At the MACE-MPA-0+D3(BJ) (machine-learned potential) level, the iridium indium oxide IrIn$_6$O$_{12}$ [R$\bar{3}$] (+0.5% [0001] uniaxial strain) shows a V/N of 12.5 Å³/atom.

According to SevenNet-l3i5 (machine-learned potential), Sn$_3$NO$_4$F$_3$ [R3] has a V/N of 18.6 Å³/atom.

According to HSE06+D3, bcc Ar [Im-3m] (at 4 GPa) has a V/N of 27.5 Å³/atom.

According to DFT (PBEsol), V8Ga4BC3 [R3m] (-0.8% biaxial strain in the (0001) plane) has a V/N of 11.7 Å³/atom.

At the optB88-vdW level, Ta2W5 [R-3m] shows a V/N of 16.6 Å³/atom.

According to r2SCAN meta-GGA, the gold copper iron oxide AuCuFe$_2$O$_4$ [P$\bar{6}$m2] has a V/N of 11.9 Å³/atom.

At the r2SCAN meta-GGA level, the rubidium gold copper selenide Rb$_2$AuCuSe$_2$ [C2/m] shows a V/N of 34.4 Å³/atom.

At the r²SCAN+D3(BJ) level, IrSeBr [Pmmn] shows a V/N of 23.3 Å³/atom.

At the DFT-LDA level, the vanadium aluminum oxide VAlO$_3$ [P6$_3$/mmc] (ferromagnetic alignment) shows a V/N of 9.4 Å³/atom.

At the r2SCAN meta-GGA level, the Ti-Zn compound Ti$_5$Zn$_2$ [C2/m] shows a V/N of 16.1 Å³/atom.

According to GFN1-xTB (tight binding), the Ni-Ru compound NiRu$_7$ [Fm$\bar{3}$m] has a V/N of 13.9 Å³/atom.

At the DFT (PBEsol) level, Zr4NO [Pmmm] shows a V/N of 15.7 Å³/atom.

At the r2SCAN meta-GGA level, La2Co2Ge [R-3m] shows a V/N of 24.5 Å³/atom.

According to HSE06+D3, ruthenium(VIII) oxide [C2/c] (+1% equibiaxial strain in (001)) has a V/N of 16.6 Å³/atom.

According to r2SCAN meta-GGA, Ga$_2$Al$_3$AsSb$_4$ [Cm] has a V/N of 27.9 Å³/atom.

At the DFT (PBEsol) level, Pb8S5Se3 [Cm] (Cm order with 50% unlike pairs) shows a V/N of 26.7 Å³/atom.

At the Tersoff (force field) level, GeSi$_5$ [P3m1] shows a V/N of 20.4 Å³/atom.

According to DFT-LDA, InSeCl [P3m1] (remark: doubtful: it relaxed to a cell whose proportions differ from the given one's by over 8%) has a V/N of 24.6 Å³/atom.

At the DFT (PBEsol) level, the Ru-Pt-Ni compound Ru$_7$PtNi$_2$ [P3m1] shows a V/N of 13.0 Å³/atom.

According to r²SCAN+rVV10, tin(IV) sulfide [R$\bar{3}$m] has a V/N of 23.1 Å³/atom.

At the DFT (PBEsol) level, the Nb-Sn compound Nb$_{15}$Sn [Pm$\bar{3}$m] shows a V/N of 17.7 Å³/atom.

At the BLYP+D3 level, KClF$_6$ [R$\bar{3}$m] shows a V/N of 14.8 Å³/atom.

According to r2SCAN meta-GGA, CsNa2P [Fm-3m] has a V/N of 27.2 Å³/atom.

At the PBE+U level, EuInSbBi [P6/mmm] shows a V/N of 32.6 Å³/atom.

At the r2SCAN meta-GGA level, the aluminum gallium vanadium oxide AlGaV$_2$O$_8$ [Cm] shows a V/N of 11.0 Å³/atom.

At the r2SCAN meta-GGA level, Co2Zn2CdSn [Amm2] shows a V/N of 16.7 Å³/atom.

At the r2SCAN meta-GGA level, Ba2AlGaSn2H2 [P3m1] shows a V/N of 24.4 Å³/atom.

According to r²SCAN-L, the potassium tantalum niobium oxide K$_4$Ta$_3$NbO$_{12}$ [Im$\bar{3}$m] has a V/N of 12.8 Å³/atom.

According to DFT (PBEsol), Hg$_8$S$_3$Se$_4$Te [P4/mmm] has a V/N of 22.6 Å³/atom.

According to rMS-RPBEl, BaMoSe3 [Pm-3m] has a V/N of 25.8 Å³/atom.

At the r²SCAN+D3(BJ) level, C$_6$H$_{22}$Cl$_4$N$_2$Sn [P$\bar{1}$] shows a V/N of 10.3 Å³/atom. As measured, it has a volume of 10.92 Å³/atom (297 K, diffraction).

At the MACE-MPA-0 (machine-learned potential) level, Ta5Os [Cmmm] shows a V/N of 17.4 Å³/atom.